Calculated properties

| Compound | Symmetry | Case | Functional | Remark | Result | measured |
|---|---|---|---|---|---|---|
| AcCa2I4P | P21/m | - | DFT (r2SCAN) | - | ρ_calc 4.41 g/cm^3; cohesive energy 3.82 eV atom⁻¹ | - |
| C2Ge2TaTi2 (0001) | R-3m | slab: large | RPBE | - | CO adsorption energy (RPBE) -0.13 eV | - |
| Al2Be11P24Si11 (100) | C2 | - | DFT (r2SCAN) | - | surface energy γ 1.4 J/m² | - |
| Ag5Ti2V10W3 | P4/mmm | - | DFT-PBEsol | - | heat of formation 0.0 eV atom⁻¹ | - |
| CIrN3Ta3W2 | Pmm2 | - | DFT-PBEsol | - | bulk modulus 363 GPa | - |
| As2FeO4 | P42/mbc | - | r2SCAN+U | - | bulk modulus 62 GPa | - |
| Ca2ZnGe2O7 | P-421m | - | DD-r2SCANH with spin-orbit coupling | - | lowest direct band-to-band transition energy minus band gap in DD-r2SCANH 0.00 eV | - |
| sulvanite-type Cu3VTe4 | P-43m | - | hybrid DFT (HSE06) | - | theoretical smallest direct band-gap energy E_g,dir 1.35 eV; theoretical energy gap including spin-orbit interaction 1.05 eV | - |
| CsAgZrS3 | Cmcm | - | r2SCAN+rVV10 | - | volume per atom 25 Å³/atom | - |
| BaSc2TiReRuGe | P4/nmm | - | DFT (r2SCAN) | - | heat of formation -0.5 eV atom⁻¹ | - |
| Au7Sn3Y3 | P63/m | - | DFT (r2SCAN) | - | volume per atom 21 Å³/atom | volume = 20.77 Å³/atom (293 K, diffraction) |
| GeS | R-3m | - | hybrid DFT (HSE06) | - | theoretical energy gap 0.5 eV | GeS (orthorhombic, Pnma): band gap = 1.65 eV (direct) |
| Ni2O12Pd5 | P2/m | - | r2SCAN+U | - | largest atomic magnetic moment 1.67 Bohr magnetons; saturation magnetisation μ_0M_s 0.00 T; E(lowest non-FM order) − E(FM) -20 meV per magnetic atom | - |
| GeMnSr | P4/nmm | - | DFT (r2SCAN) | - | largest atomic magnetic moment 4.03 Bohr magnetons; saturation magnetisation μ_0M_s 0.00 T; E(lowest non-FM order) − E(FM) -279 meV per magnetic atom | ordered moment = 3.29 μB (for Mn, at a low temperature, by neutron diffraction) |
| Ti6Ta3Au4C6H | R3m | - | DFT (r2SCAN) | - | heat of formation -0.7 eV atom⁻¹ | - |
| Mg3NiSbTe2 (11-20) | R3m | - | DFT (r2SCAN) | on (11−20), with the saddle 0.45 eV below the gas | kinetic barrier to dissociative adsorption of H2 gas with the r2SCAN meta-GGA 0 eV | - |